First-principles data

LuYCo<sub>4</sub> (space group F-43m)
functional: r²SCAN
mean atomic volume: 15.0 A^3/atom

LiTaMoO<sub>6</sub> (space group Pbcn)
functional: r²SCAN
mean atomic volume: 11.1 A^3/atom

NaGaGe (space group P4/nmm)
functional: r²SCAN
mean atomic volume: 21.4 A^3/atom

SrZn<sub>5</sub> (space group Pnma)
functional: r²SCAN
mean atomic volume: 18.7 A^3/atom
measured: volume 19.59 Å³/atom (diffraction)

HgMoO<sub>4</sub> (space group C2/c)
functional: r²SCAN
mean atomic volume: 13.8 A^3/atom
measured: volume 13.58 Å³/atom (diffraction)

Ba8Pt (space group I4/mmm)
functional: r²SCAN
mean atomic volume: 59.8 A^3/atom

ZnNb<sub>2</sub>S<sub>4</sub> (space group F-43m)
functional: r²SCAN
mean atomic volume: 19.1 A^3/atom

ScGeB (space group I41md)
functional: r²SCAN
mean atomic volume: 13.7 A^3/atom

NaAsF<sub>6</sub> (space group I4/m)
functional: r²SCAN
mean atomic volume: 15.6 A^3/atom

TeOF<sub>2</sub> (space group P4<sub>1</sub>)
functional: r²SCAN
mean atomic volume: 15.4 A^3/atom
measured: TeOF2 (P21): volume 15.07 Å³/atom (diffraction)

LaNiSi (space group I4<sub>1</sub>md)
functional: r²SCAN
mean atomic volume: 20.4 A^3/atom

Ti<sub>2</sub>O<sub>3</sub>(OH)<sub>2</sub>·2H<sub>2</sub>O (space group C2/m)
functional: r2SCAN+rVV10
mean atomic volume: 8.9 A^3/atom